Calculated properties

Task: estimate the r2SCAN result for Bi$_2$Ca$_2$Ba (space group P$\bar{3}$m1, No. 164).
Answer: ε$_s$ 13.5

Q: What does HISS give for YRbSTe (space group R3m, No. 160) (lattice fixed to that of CsYSTe)?
A: The calculated VBM–CBM gap is 2.36 eV.

Task: estimate the PBEsol result for InCa$_2$KBr$_6$ (space group R3, No. 146) (lattice fixed to that of KSr$_2$InBr$_6$) (remark: without LO-TO splitting).
Answer: highest phonon wavenumber at q = 0 (without LO–TO splitting) 177 cm^-1

Q: What does WC give for CoNi2Ga (space group P4/mmm) (-3% uniaxial strain along [001])?
A: The calculated VBM–CBM gap is 0.00 eV.

Task: estimate the r2SCAN result for K$_3$CsH$_4$ (space group I4/mmm, No. 139) (+2.4% equibiaxial strain in (001), other strain components zero).
Answer: ε$_s$ 14.0

Q: What does r2SCAN give for Al$_3$AsSb$_2$ (space group P3m1, No. 156) (remark: without LO-TO splitting)?
A: The highest phonon wavenumber at q = 0 (without LO–TO splitting) is 361 cm^-1.

Q: What does r2SCAN give for Pt$_2$MgBaSi (space group I$\bar{4}$m2, No. 119)?
A: The phonon contribution to the basal-plane electrical resistivity at room temperature is 30.65 micro-ohm cm, the 300 K lattice-scattering resistivity along c is 72.41 micro-ohm cm, the λ$_{ep}$ is 0.699 and the electron mean free path at room temperature is 3.678 nm.

Task: estimate the LDA result for PdV (space group Pmma, No. 51).
Answer: formation energy per atom -0.21 eV/atom

Experiment gives InCuSe2 (I-42d) a Poisson's ratio of 0.35 (polycrystal, 295 K, from pulse-echo speeds of sound).
Task: estimate the PBEsol result for InCuSe$_2$ (space group I$\bar{4}$2m, No. 121).
Answer: C33 31.15 GPa, C44 4.43 GPa and polycrystalline Poisson's ratio ν (Hill average) 0.323

Task: estimate the PBEsol result for Pb$_2$FeKO$_6$ (space group R3, No. 146) (remark: not the ground state).
Answer: formation energy per atom -1.14 eV/atom

Q: What does PBEsol give for GaAlSrB$_2$O$_7$ (space group R3, No. 146) (remark: without LO-TO splitting)?
A: The highest phonon wavenumber at q = 0 (without LO–TO splitting) is 1269 cm^-1.

Task: estimate the MS2 result for AlB2-type NbB$_2$.
Answer: volume per atom 9.1 Å3/atom

Task: estimate the PBEsol result for Sn$_8$Pt$_3$Ir (space group Pm$\bar{3}$m, No. 221).
Answer: calculated VBM–CBM gap 0.00 eV

Q: What does HSE06 give for Cu$_4$Si$_2$Te$_5$S (space group Cm, No. 8)?
A: The calculated VBM–CBM gap is 0.00 eV.

Q: What does SevenNet-l3i5 (machine-learned potential) give for Mn$_2$SrSb$_2$ (space group P$\bar{3}$m1, No. 164) (biaxial ε$_∥$ = -2%, (0001) plane) (remark: not the ground state)?
A: The min. optical phonon freq. at Γ (imag. as negative) is 54.79 cm^-1.

Q: What does r2SCAN give for AlGaScN$_3$ (space group I4mm, No. 107) (under 7.5 GPa pressure) (remark: without LO-TO splitting)?
A: The highest phonon wavenumber at q = 0 (without LO–TO splitting) is 766 cm^-1.

Task: estimate the AM05 result for Y2MnV3Al4C2 (space group Fmmm) (remark: not the ground state).
Answer: magnetization M 0.16 μ_B/atom

Task: estimate the MS1 result for AsNO (space group P3$_2$, No. 145) (lattice fixed to that of PNO).
Answer: calculated VBM–CBM gap 2.97 eV

Q: What does revPBE0 give for Sn2As2Te5 (space group P-3m1) (remark: doubtful)?
A: The calculated VBM–CBM gap is 0.76 eV.

Task: estimate the LDA result for Si$_6$GeCSn$_4$ (space group C2, No. 5) (remark: doubtful: it includes the strain energy of another functional's geometry).
Answer: ΔE$_{mix}$ vs. Imm2 Si$_3$GeSn$_2$ and Imm2 Si$_3$CSn$_2$ -28.77 meV atom⁻¹

Task: estimate the rVV10 result for InBi$_2$AsTa$_4$O$_{16}$ (space group P1, No. 1) (remark: doubtful).
Answer: hole effective mass (harmonic mean over directions) 3.764 m0

Q: What does r2SCAN give for Al$_2$GaInP$_2$Sb$_2$ (space group P2, No. 3) (biaxial ε$_∥$ = -1.2%, (001) plane)?
A: The calculated VBM–CBM gap is 0.71 eV.

Task: estimate the HSE06 result for LiNaMoSe4 (space group I-4).
Answer: calculated VBM–CBM gap 1.72 eV

As measured, Cs2Li3I5 (C2/m) has a = 16.668, b = 4.721, c = 10.987 Å (on the paper's own axes).
Q: What does PBEsol give for Cs2Li3I5 (space group C2/m) (at 6 GPa)?
A: The a-axis lattice constant is 15.53 Å, the b-axis lattice constant is 4.226 Å, the c is 9.697 Å, the mass density is 5.282 g/cm3, the average nearest-neighbor distance is 2.770 Å and the shortest Li nearest-neighbour distance is 2.554 Å.

Q: What does PBEsol give for Pb$_5$MgSSe$_5$ (space group P2/m, No. 10) (biaxial ε$_∥$ = +3%, (001) plane)?
A: The volume per atom is 27.4 Å3/atom.

Experimentally, CuAlBr4 (P-42c) has an optical gap of 4.39 eV (powder, diffuse reflectance onset).
Task: estimate the PBEsol result for CuAlBr4 (space group I-4).
Answer: calculated E$_g$^dir 2.443 eV

Task: estimate the r2SCAN+D3(BJ)-ATM result for BaSrAgZn (space group R3m).
Answer: formation energy per atom -0.19 eV/atom

Task: estimate the HSE06+D3 result for Ti$_3$SeO$_5$ (space group P31m, No. 157).
Answer: volume per atom 15.0 Å3/atom

Task: estimate the PBEsol result for Ga$_2$Ir$_2$La (space group I4/mmm, No. 139).
Answer: electron-phonon resistivity at 300 K 19.4 micro-ohm cm

Q: What does BEEF-vdW give for Al$_3$Ni$_2$Pt (space group P4/mmm, No. 123)?
A: The formation energy per atom is -0.74 eV/atom.

Q: What does SevenNet-0 (machine-learned potential) give for CuGeBiTe (space group R3m, No. 160)?
A: The C44 is 5.44 GPa, the polycrystalline Poisson's ratio ν (Hill average) is 0.416, the isotropic aggregate V$_P$ is 2.942 km/s, the aggregate shear-wave velocity V$_S$ is 1.113 km/s and the Debye temperature derived from elastic moduli is 121.2 K.

Q: What does PBEsol give for LaZn4Si3 (space group P4/mmm)?
A: The calculated VBM–CBM gap is 0.00 eV.